## Zn<sub>3</sub>GeO<sub>4</sub> (space group R3m, No. 160)
rev-vdW-DF2 results
heat of formation: -1.39 eV atom⁻¹

## yttrium scandium gallium nitride Y<sub>6</sub>ScGaN<sub>8</sub> (space group C2/m, No. 12), uniaxially strained by -0.5% along [001]
PBE results
electron band mass: 0.22 mₑ

## Al<sub>2</sub>PAs (space group R3m, No. 160), (11-20) plane strained biaxially by -3.6%
PBE+D3(BJ) results
strain energy E<sub>s</sub>: 28.96 meV/atom
mean in-plane normal stress in the tension-positive convention: -6.013 GPa

## GeSiO<sub>4</sub> (space group P2<sub>1</sub>/c, No. 14), uniaxially strained by +0.75% along [001]
PBEsol results
lattice parameter a: 5.129 Å
b-axis length: 4.303 Å
c lattice constant: 5.156 Å
mass density: 5.274 g/cm^3
average nearest-neighbour interatomic distance: 1.789 Å
min. Si–1NN distance: 1.758 Å

## 21R-SiC (space group R3m, No. 160)
PBE results
heat of formation: -0.27 eV atom⁻¹
measured: SiC (3C, F-43m): formation enthalpy = -62.7 kJ/mol (298 K)

## hexagonal LaCl<sub>3</sub> (space group P6<sub>3</sub>/m, No. 176), (0001) plane strained biaxially by -2.4%
GW (G0W0 from PBE) results
calculated minimum direct band gap: 7.326 eV
measured: unstrained LaCl3 (P63/m): band gap = 7.0 eV

## MnPS<sub>3</sub> (space group C2/m, No. 12), uniaxially strained by +0.75% along [010]
r2SCAN+rVV10 results
maximum atom-resolved spin moment: 4.379 μB
strain energy E<sub>s</sub>: 0.342 meV/atom
tension-positive uniaxial stress: 0.743 GPa
measured: unstrained MnPS3 (C2/m): ordered moment = 4.43 μB (for Mn, by neutron diffraction)

## Fe2Co7Ni (space group P3m1)
PBE results
magnetization M: 1.68 μB/atom

## YReOs2Si2 (space group Cmmm), at 3 GPa
r2SCAN+rVV10 results
calculated energy gap: 0.00 eV

## TiNbNi4Al2 (space group R-3m)
PET-OMat-S (machine-learned potential) results
lowest ω<sub>opt</sub>(Γ) (< 0 if imaginary): 81.83 1/cm

## In<sub>2</sub>Ga<sub>2</sub>N<sub>3</sub>As (space group Pmm2, No. 25)
GFN1-xTB (tight binding) results
average volume per atom: 16.8 A^3/atom

## Fe-Co-Pd compound Fe<sub>4</sub>Co<sub>3</sub>Pd (space group Im-3m, No. 229), uniaxially strained by +3% along [111]
LDA results
average volume per atom: 11.4 A^3/atom